{"formula": "rhombohedral InSbTe3", "sg": "R3m, no. 160", "case": "+3% [1-100]/[0001] shear strain", "xc": "HSE06+D3(BJ)", "calculated E_g [eV]": 0.2}
{"formula": "rhombohedral In3GaP3As", "sg": "R3m, no. 160", "xc": "r2SCAN", "lowest zone-center optical phonon frequency (negative if imaginary) [cm-1]": 41.42}
{"formula": "CaF2-type nickel disilicide", "xc": "HSE06", "atomic volume [Å³ per atom]": 13, "lab value": "volume = 13.17 Å³/atom (diffraction)"}
{"formula": "CuAu-ordered InCuS2", "sg": "P-4m2", "xc": "WC", "atomic volume [Å³ per atom]": 21, "lab value": "InCuS2 (I-42d): volume = 21.04 Å³/atom (diffraction)"}